{"formula": "VTaSe4", "sg": "P-6m2", "case": "spins alternating (10-10) planes", "xc": "PBE+D3(BJ)", "theoretical band gap [eV]": 0.00}
{"formula": "cotunnite HfO2", "sg": "Pnma", "xc": "DFT-r2SCAN", "theoretical band gap [eV]": 3.94, "lab value": "HfO2 (P21/c): band gap = 5.9 eV"}
{"formula": "CaMnF2I2", "sg": "R-3m", "xc": "DFT-r2SCAN", "theoretical band gap [eV]": 2.65}
{"formula": "BaSb2O6", "sg": "P-31m", "case": "+1.6% biaxial strain in the (0001) plane", "xc": "DFT-PBEsol", "theoretical band gap [eV]": 2.68}